First-principles data

1. CsGaH4 (space group F-43m): LDA static dielectric constant ε0 5.1
2. wurtzite BeTe, +0.75% (11-20) biaxial strain: WC ΔE vs. the undeformed cell 0.877 meV/atom, ⟨σ∥⟩ (tension positive) 1.003 GPa
3. GaAlNSb (space group Pmn21): GGA-PBEsol average volume per atom 17.9 A^3/atom
4. Mg3Zn2O5 (space group C2/m): GGA-PBEsol lowest zone-center optical phonon frequency (negative if imaginary) 134.3 cm^-1, average high-frequency dielectric constant 3.990, isotropically averaged refractive index n(λ → ∞) 1.997
5. MgHg3Se4 (space group P-43m): r²SCAN average κL at 300 K 0.641 W/m·K, average lattice thermal conductivity of the isotopically pure crystal at 300 K 0.641 W/m·K
6. Mg3HgTe4 (space group P-43m), under 4 GPa pressure: GGA-PBEsol calculated minimum direct band gap 1.318 eV
7. CsScTe2 (space group Ama2): LDA conduction-band effective mass 1.83 m₀
8. Na3Ba2CaP2As (space group Amm2): AM05 calculated minimum direct band gap 1.107 eV
9. HgCd2SSe2 (space group P3m1): GGA-PBEsol shear modulus (VRH average) 15.40 GPa, VRH Young's modulus 42.22 GPa, C11 80.01 GPa, C12 44.01 GPa, C13 38.96 GPa, C33 85.24 GPa
10. BaMgBiF (space group P4/nmm), -2% (001) biaxial strain: GGA-PBEsol (remark: doubtful) average high-frequency dielectric constant 8.241, isotropically averaged refractive index n(λ → ∞) 2.871
11. In3Se2S2 (space group C2/m), (001) plane strained biaxially by -4.5%, remaining dimensions unchanged: PET-OMat-S (machine-learned potential) (remark: without LO-TO splitting) highest Γ-point phonon frequency 250 cm^-1
12. LaYMn2Ru2P4 (space group C222): MACE-MPA-0 (machine-learned potential) E_f -0.97 eV atom⁻¹
13. SrMgPtGe2 (space group I-4m2), +1.5% (001) biaxial strain: r²SCAN average volume per atom 20.9 A^3/atom
14. HfPd3Au2 (space group Cmmm): GGA-PBEsol bulk modulus B 190 GPa
15. InGa3As2Sb2 (space group R3m), +1.5% biaxial strain in the (11-20) plane: r²SCAN average volume per atom 27.9 A^3/atom
16. ZnAl3 (space group Cmmm): GGA-PBEsol lowest zone-center optical phonon frequency (negative if imaginary) 88.59 cm^-1, EPC constant λ 0.457, mean free path le of conduction electrons at 300 K 16.08 nm
17. AgCuGa2O4 (space group P-6m2), -3.6% (0001) biaxial strain: r2SCANh calculated bandgap 1.49 eV
18. NaSnAs (space group P3m1): GGA-PBEsol calculated bandgap 0.31 eV [observed: NaSnAs (P63mc): band gap = 0.65 eV (powder, diffuse reflectance)]
19. Co8N (space group Fm-3m), constrained to the Mn8N lattice: PBEsol+DMFT largest long-lived d-shell local moment in the paramagnetic state 1.881 μB, highest instantaneous on-site magnetic moment of the d electrons 1.978 μB
20. Hf2PbSiO8 (space group Cmm2): PET-OMat-S (machine-learned potential) bulk modulus B 193 GPa
21. CsAg2Cl2I (space group P21/m): GW (G0W0@r2SCAN) calculated bandgap 4.09 eV
22. GeS2 (space group I-42d), under uniaxial strain of -2.4% in the [110] direction: GGA-PBEsol average volume per atom 23.1 A^3/atom [observed: unstrained GeS2 (I-42d): volume = 22.88 Å³/atom (diffraction)]
23. InAl3SbAs3 (space group Pm), constrained to the InGa3SbAs3 lattice: MACE-MPA-0 (machine-learned potential) lowest zone-center optical phonon frequency (negative if imaginary) 50.98 cm^-1
24. CsCaBr2Cl (space group Cmmm): GW (G0W0@r2SCAN) calculated bandgap 7.36 eV